Calculated properties

At the r2SCAN+rVV10 level, SbZn3 (Pm-3m) (fixed TiZn3 cell) (remark: doubtful) shows a mean Fermi velocity of 13.36 10⁵ m/s.
According to optB88-vdW, AuBi3 (P4/mmm) (remark: doubtful) has a mean Fermi velocity of 10.82 10⁵ m/s.
According to PBE, TiHfSi2 (Cmmm) (remark: doubtful) has a mean Fermi velocity of 3.920 10⁵ m/s.
At the LDA level, Zr2Au (I4/mmm) (fixed CuZr2 cell) shows a mean Fermi velocity of 4.598 10⁵ m/s.
According to PBEsol, L12 GaFe3 (under uniaxial strain of +1.5% in the [001] direction) has a mean Fermi velocity of 2.773 10⁵ m/s, a largest spin moment on one atom of 2.383 μB, an energy relative to the unstrained cell of 0.636 meV/atom and a uniaxial stress, positive in tension of 1.205 GPa. Measurements on unstrained GaFe3 (Fm-3m) find an ordered moment of 2.18 μB (for Fe, 298 K, site D).
At the PBE level, MoAl (Cmmm) (fixed TiMo cell) shows a mean Fermi velocity of 5.056 10⁵ m/s.
According to optB86b-vdW, GaNaSeTe (P4mm) has a mean Fermi velocity of 7.113 10⁵ m/s.
According to PBE+D3(BJ), PtTe2 (P-3m1) (+2% biaxial strain in the (10-10) plane) (remark: doubtful) has a mean Fermi velocity of 5.321 10⁵ m/s.
At the LDA level, CuNi (Pm-3m) shows a mean Fermi velocity of 2.063 10⁵ m/s and a largest spin moment on one atom of 0.000 μB.
At the RPBE level, Al2CuNi (P-6m2) (fixed AgCuAl2 cell) (remark: doubtful) shows a mean Fermi velocity of 5.538 10⁵ m/s.
According to r²SCAN, NiW (P4/mmm) (-1.2% (001) biaxial strain) has a mean Fermi velocity of 4.031 10⁵ m/s.
According to r²SCAN, HfMoN2 (P-3m1) (+2.25% uniaxial strain along [1-100], other dimensions held) (remark: doubtful) has a mean Fermi velocity of 3.412 10⁵ m/s.
According to PBE, CoMoRuAu (F-43m) (at 2 GPa) has a mean Fermi velocity of 2.144 10⁵ m/s, a spin polarisation near the Fermi level of -5.87 % and a largest spin moment on one atom of 1.549 μB.
According to LDA, CuZr (Cmcm) (remark: doubtful) has a mean Fermi velocity of 2.419 10⁵ m/s.
According to PBEsol+SOC, ScY (P-6m2) (+1.2% (0001) biaxial strain) (remark: doubtful) has a mean Fermi velocity of 2.439 10⁵ m/s.
At the PW91 level, SnInAg2 (Cmmm) (+2% (010) biaxial strain) shows a mean Fermi velocity of 10.26 10⁵ m/s, an energy relative to the unstrained cell of 4.366 meV/atom and a mean in-plane stress, positive in tension of 1.308 GPa.
According to PBE, hexagonal close-packed nickel (remark: doubtful) has a mean Fermi velocity of 1.905 10⁵ m/s.
At the rev-vdW-DF2 level, gallium arsenide (GaAs) (P63/mmc) shows a mean Fermi velocity of 3.970 10⁵ m/s.
At the LDA level, FeMnNb2 (P4/mmm) (remark: doubtful) shows a mean Fermi velocity of 2.982 10⁵ m/s.
At the PBE+U+D3(BJ) level, GaAuO2 (P3m1) shows a mean Fermi velocity of 1.288 10⁵ m/s.
According to PBEsol, Co2FeSi (Fm-3m) has a mean Fermi velocity of 2.819 10⁵ m/s, an elastic constant C11 of 283.2 GPa, an elastic constant C12 of 197.2 GPa, an elastic constant C44 of 144.8 GPa and a largest spin moment on one atom of 2.726 μB. As measured, it has an ordered moment of 2.6 μB (L2_1 full Heusler, for Fe, 300 K, XMCD at L2).
At the PBEsol level, zirconium diselenide (ZrSe2) (Fm-3m) shows a mean Fermi velocity of 3.345 10⁵ m/s.
According to PBE, SnZnTa2 (Pmmm) (-0.8% (001) biaxial strain) (remark: doubtful) has a mean Fermi velocity of 4.341 10⁵ m/s.
According to PBE, AlGaNAs (P-6m2) has a mean Fermi velocity of 3.324 10⁵ m/s.